First-principles data

PET-OMat-S (machine-learned potential) predicts that B1 zinc oxide (uniaxial strain ε = -0.5% along [111]) has a volume of 10.2 Å³/atom. In experiments on unstrained ZnO (P63mc), the volume is 11.90 Å³/atom (293 K, diffraction).